Calculations on ordered InP0.5Sb0.5 (R3m) with DFT (PBEsol) yield a mass density of 5.319 g/cm³, a mean nearest-neighbor separation of 2.619 Å, a cell length a of 4.378 Å, a unit cell dimension c of 21.57 Å and an average Sb-site bond length (4 nearest neighbors) of 2.769 Å.

With DFT (PBEsol), we obtain for CaF2-type PtGa2 a mass density of 10.72 g/cm³, a mean nearest-neighbor separation of 2.563 Å, a cell length a of 5.919 Å and an average Ga-site bond length (4 nearest neighbors) of 2.563 Å. When it is measured, a = 5.923 Å (cubic).

With DFT (PBEsol), we obtain for GaAl2AsP2 (P3m1) a mass density of 3.408 g/cm³, a mean nearest-neighbor separation of 2.380 Å, a cell length a of 3.912 Å, a unit cell dimension c of 9.580 Å and an average As-site bond length (4 nearest neighbors) of 2.427 Å.

Calculations on tetragonal BaNi2As2 (I4/mmm) with DFT (PBEsol) yield a mass density of 6.973 g/cm³, a mean nearest-neighbor separation of 2.538 Å, a cell length a of 4.053 Å, a unit cell dimension c of 11.73 Å and an average Ni-site bond length (4 nearest neighbors) of 2.329 Å. Measurements on it find a = 4.147, c = 11.619 Å (ThCr2Si2-type tetragonal, 300 K).

Calculations on Ni3OsAl4 (Im-3m) with DFT (PBEsol) yield a mass density of 8.029 g/cm³, a mean nearest-neighbor separation of 2.516 Å, a cell length a of 5.810 Å, a mean separation ⟨d⟩ between osmium and its 8 closest neighbors of 2.516 Å and a mean separation ⟨d⟩ between nickel and its 8 closest neighbors of 2.516 Å.

Calculations on BeSSe4 (I-4) with DFT (PBEsol) yield a mass density of 4.685 g/cm³, a mean nearest-neighbor separation of 2.268 Å, a cell length a of 5.146 Å, a unit cell dimension c of 9.555 Å and an average Se-site bond length (2 nearest neighbors) of 2.306 Å.

Calculations on tetragonal SrWO4 with DFT (PBEsol) yield a mass density of 6.407 g/cm³, a mean nearest-neighbor separation of 1.925 Å, a cell length a of 5.419 Å, a unit cell dimension c of 11.85 Å and an average Sr-site bond length (8 nearest neighbors) of 2.577 Å. In experiments on it, the density is 6.372 g/cm³ (tetragonal, X-ray) and a = 5.419, c = 11.955 Å (scheelite, 303 K, X-ray powder diffraction).

Calculations on HgMg2S3 (P3m1) with DFT (PBEsol) yield a mass density of 4.068 g/cm³, a mean nearest-neighbor separation of 2.463 Å, a cell length a of 4.064 Å, a unit cell dimension c of 9.857 Å and an average Mg-site bond length (4 nearest neighbors) of 2.458 Å.

With DFT (PBEsol), we obtain for Al3AsSb2 (I-4m2) a mass density of 4.102 g/cm³, a mean nearest-neighbor separation of 2.577 Å, a cell length a of 4.241 Å, a unit cell dimension c of 17.98 Å and an average As-site bond length (4 nearest neighbors) of 2.513 Å.

Calculations on AgAu2 (I4/mcm) with DFT (PBEsol) yield a mass density of 15.52 g/cm³, a mean nearest-neighbor separation of 2.689 Å, a cell length a of 6.361 Å, a unit cell dimension c of 5.307 Å and an average Au-site bond length (15 nearest neighbors) of 3.129 Å.

With DFT (PBEsol), we obtain for ZrIn3N4 (Pm-3m) a mass density of 8.055 g/cm³, a mean nearest-neighbor separation of 2.331 Å, a cell length a of 4.663 Å, a mean separation ⟨d⟩ between zirconium and its 6 closest neighbors of 2.331 Å and a mean separation ⟨d⟩ between indium and its 6 closest neighbors of 2.331 Å.

With DFT (r2SCAN), we obtain for PtNiSi4 (R-3m) a mass density of 6.946 g/cm³, a mean nearest-neighbor separation of 2.364 Å, a cell length a of 3.953 Å, a unit cell dimension c of 19.41 Å and an average Pt-site bond length (8 nearest neighbors) of 2.475 Å.